We ran DFT (LDA) on Co4PdRu3 (#187) (remark: not the ground state) and found that its magnetic moment per atom is 0.64 μB per atom.
When SrPb2Te3 (Immm) is calculated with DFT-PBEsol, the ρ_calc is 7.098 g cm⁻³, the mean nearest-neighbour (NN) spacing is 3.236 Å, the lattice constant a is 4.605 Å, the b-axis length is 6.494 Å, the cell parameter along the c axis is 13.85 Å and the mean distance d_avg of the 6 nearest atoms from the Pb site is 3.243 Å.
When BaSrPdAg3Ga4 (I212121) (+3% uniaxial strain along [001]) is calculated with DFT-r2SCAN, the calculated bandgap is 0.00 eV.
When CoPt6Fe5 (Cmmm) is calculated with DFT-PBEsol, the magnetic moment per atom is 1.54 μB per atom.
We ran MACE-MPA-0 (machine-learned potential) on CaAuLi3 (#107) and found that its softest optical mode frequency at q = 0 (negative if unstable) is 105.7 cm⁻¹.
When BaAgAl3 (I4mm) is calculated with DFT-HSE06, the atomic volume is 23.5 A^3/atom.
We ran PET-OMat-S (machine-learned potential) on SrCaMgAl7 (#115) and found that its formation energy is -0.20 eV atom⁻¹.
We ran DFT-r2SCAN on ordered Pd4Te0.5Se0.5 (#5) (+2% biaxial strain in the (001) plane) and found that its DOS within ~0.2 eV of EF is 0.620 states/eV per atom, its elastic strain energy is 2.114 meV atom⁻¹ and its ⟨σ∥⟩ (tension positive) is 1.079 GPa.
When ordered Hf0.25Ti0.25Zr0.5S2 (#5) is calculated with r2SCAN+D3(BJ), the lattice constant a is 11.62 Å, the b-axis length is 7.195 Å, the cell parameter along the c axis is 6.224 Å, the ρ_calc is 4.247 g cm⁻³, the mean nearest-neighbour (NN) spacing is 2.485 Å and the conventional unit-cell parameter β is 90.01 deg.
We ran WC on ordered Cd0.25Zn0.75Se (#121) (remark: doubtful: it includes the strain energy of another functional's geometry) and found that its formation energy is -0.63 eV atom⁻¹.
We ran DFT (LDA) on TiNbMn4 (#216) and found that its DOS within ~0.2 eV of EF is 1.706 states/eV per atom, its spin polarization around the Fermi energy is -1.33 % and its maximum local spin moment is 0.385 μ_B.
We ran DFT-HSE06 on MnAu2Ga (#47) (remark: doubtful: it includes the strain energy of another functional's geometry) and found that its formation energy is -0.24 eV atom⁻¹.
We ran DFT-PBEsol on YIr2GeP (#107) and found that its DOS within ~0.2 eV of EF is 0.350 states/eV per atom.
When Ru7Pt (#42) is calculated with DFT-r2SCAN, the longest Ru–X distance (X = first-shell neighbor) is 2.735 Å.
We ran DFT-HSE06 on NbV3Mo2Si2 (#25) and found that its DOS within ~0.2 eV of EF is 0.308 states/eV per atom.
When BaEuAg2Cu2Ge4 (#21) is calculated with DFT-r2SCAN, the softest optical mode frequency at q = 0 (negative if unstable) is 43.07 cm⁻¹.
When URhAl (#189) (+2.25% uniaxial strain along [0001], other dimensions held) is calculated with HISS, the calculated bandgap is 0.00 eV. Experiment gives unstrained URhAl (P-62m) a band gap of 0 eV (a metal, no gap).
We ran HSE06+D3 on MgGa2SnO6 (#164) and found that its atomic volume is 11.8 A^3/atom.
We ran DFT-r2SCAN on MnFe5Pt6 (#65) (on the lattice of MnFe5Ni6) and found that its calculated bandgap is 0.00 eV.
When MnFe2Al3 (Cmmm) (at 4 GPa) is calculated with DFT-PBEsol, the atomic volume is 11.6 A^3/atom.
When Ba4PbSeI2 (#10) (-1.5% biaxial strain in the (001) plane) is calculated with WC, the atomic volume is 40.7 A^3/atom.
We ran r2SCANh on InNbP2O8 (#12) and found that its calculated minimum direct band gap is 3.183 eV and its median optical transition energy is 8.059 eV.
We ran HSE06+D3 on CuNCO (#11) and found that its calculated bandgap is 4.52 eV.
We ran optB88-vdW on r-BN (#160) and found that its electron effective mass m* is 0.52 m₀.
We ran LDA (VWN) on CdHgSe2 (P4/mmm) and found that its DOS within ~0.2 eV of EF is 0.366 states/eV per atom and its avg. Fermi velocity vF is 6.001 10⁵ m/s.
When Y4Hf3Zr3O18 (Cm) (at 7.5 GPa) is calculated with DD-r2SCANH, the calculated bandgap is 5.32 eV.
We ran DFT-r2SCAN on Ta3As2 (P4/m) (on the lattice of V3As2) and found that its calculated bandgap is 0.00 eV.
When Ba4PtLi (#12) is calculated with DFT-r2SCAN, the calculated bandgap is 0.00 eV.
We ran DFT-r2SCAN on MgMn5Te6 (#156) and found that its magnetic moment per atom is 2.08 μB per atom.
We ran DFT-PBEsol on NbCo3Zn2 (P4/mmm) and found that its magnetic moment per atom is 0.02 μB per atom.
When beta-Nb2C (at 6 GPa) is calculated with OFR2, the DOS within ~0.2 eV of EF is 0.425 states/eV per atom.
When Bi3S3O2 (#139) (at 1 GPa) is calculated with r2SCAN+D3(BJ), the calculated minimum direct band gap is 0.477 eV.